B2 YIn: calculated and measured properties

Volume: expt.: 27.65 Å³/atom (diffraction) | calculated: r²SCAN+rVV10 26.07 Å³/atom; mBEEF 26.66 Å³/atom; r²SCAN 26.46 Å³/atom; HSE06 26.51 Å³/atom; PBEsol 25.43 Å³/atom; PET-OMAD-S (machine-learned potential) 25.43 Å³/atom; PBE 26.71 Å³/atom; r²SCAN+D3(BJ) 26.01 Å³/atom; optB88-vdW 26.54 Å³/atom; BLYP 28.03 Å³/atom; LDA 24.46 Å³/atom; vdW-DF2 28.69 Å³/atom; rev-vdW-DF2 26 Å³/atom; PET-MAD-S 1.6 (machine-learned potential) 26.48 Å³/atom
Lattice constant a: expt.: 3.806 Å (CsCl type, 298 K); 3.81 Å (diffraction) | calculated: r²SCAN 3.754 Å; PBEsol 3.699 Å